PBEsol predicts that the (11-20) surface of wurtzite SiGe in P63mc (3.9 Å film, hydrogen-capped) has an E<sub>vac</sub> − E<sub>VBM</sub> of 5.51 eV.
r2SCAN gives demicheleite-(I) (bismuth sulfide iodide) in Pnma, No. 62 a calculated energy gap of 2.18 eV. Measurements on it find a band gap of 1.63 eV (band-edge photoluminescence peak at room temperature).
PBE gives the (101) Cu<sub>2</sub>Ca<sub>3</sub>O<sub>4</sub>Cl<sub>2</sub> surface in I4/mmm, No. 139 (thickness t = 3.8 Å) an E<sub>surf</sub> of 0.69 J/m2.
PBEsol predicts that Heusler InCu<sub>2</sub>Lu in Fm-3m, No. 225 has a unit-cell parameter a of 6.451 Å, a density of 10.31 g/cm3, a mean nearest-neighbor separation of 2.793 Å and a shortest interatomic distance d<sub>min</sub> of 2.793 Å. Experiment gives InCu2Lu (Fm-3m) a = 6.509 Å (diffraction).
BLYP gives wilkmanite (trinickel tetraselenide) in C2/m, No. 12 a density of states within about 0.2 eV of the Fermi energy of 0.579 states/eV per atom.
RPBE predicts that the (110) AlInSc<sub>3</sub>N<sub>5</sub> surface in I4mm, No. 107 (thickness t = 8.8 Å) has an E<sub>vac</sub> − E<sub>VBM</sub> of 3.40 eV.
PBE0@PBE gives the (101) surface of tetragonal TlSe in I4/mcm (10.8 Å film) a calculated energy gap of 1.95 eV. Experimentally, bulk TlSe (I4/mcm) has a band gap of 0.74 eV (298 K).
PBE gives a neutral Te antisite on the Cd site (TeCd) in CdPbTe<sub>2</sub> in R-3m, No. 166 (28 atoms per supercell) a density of states within about 0.4 eV of the Fermi energy of 0.272 states/eV per atom.
LDA predicts that a Br substitutional on S (BrS) (site 1 of 4) in ReMo<sub>3</sub>S<sub>8</sub> in Pmm2, No. 25 (x_Br = 12.5%) has a density of states within about 0.4 eV of the Fermi energy of 0.442 states/eV per atom.
PBEsol gives a neutral vacant Ir site (VIr) in Ir<sub>3</sub>LaGe<sub>2</sub> in P6/mmm, No. 191 (36 atoms per supercell) a density of states within about 0.4 eV of the Fermi energy of 0.397 states/eV per atom.
rev-vdW-DF2 predicts that a two-dimensional crystal of scacchite (manganese dichloride) in R-3m, No. 166 (3 ML) (remark: not the ground state) has an electron affinity (EA) of 4.95 eV.
PBEsol gives ordered Cs<sub>0.5</sub>K<sub>0.5</sub>F in P4/mmm, No. 123 (remark: without LO-TO splitting) an ω<sub>max</sub>(Γ) of 202 cm⁻¹.
PBE0@PBE gives a two-dimensional crystal of 4H-tin(IV) sulfide in P6<sub>3</sub>mc, No. 186 (1 ML) an electron affinity (EA) of 4.60 eV. Experiment gives SnS2 (P-3m1) an electron affinity of 4.2 eV.
PBE+D3(BJ) predicts that a neutral Ga vacancy (next to 1 Ga and 3 S) in Ga2SeS in P-6m2 (32-atom cell) (remark: doubtful: the moment doesn't fit the electron count, so bands are partly filled on this k-mesh) has a net magnetic moment of the simulation cell (spin only) of 0.556 μ_B and a highest spin magnetic moment among all atomic sites of 0.036 μ_B.
r2SCAN predicts that a neutral S vacancy in rock-salt CdS in Fm-3m (32-atom cell) has an average nearest-neighbor outward relaxation at the defect site of 0.082 Å and a max. displacement of host atoms of 0.082 Å.
HSE06 predicts that the (111) surface of C in Fd-3m (8.2 Å film, hydrogen-capped) has a calculated minimum vertical band gap of 3.523 eV. Experimentally, bulk C (Fd-3m) has a smallest direct gap of 7.3 eV (ultraviolet reflectance with Kramers-Kronig analysis).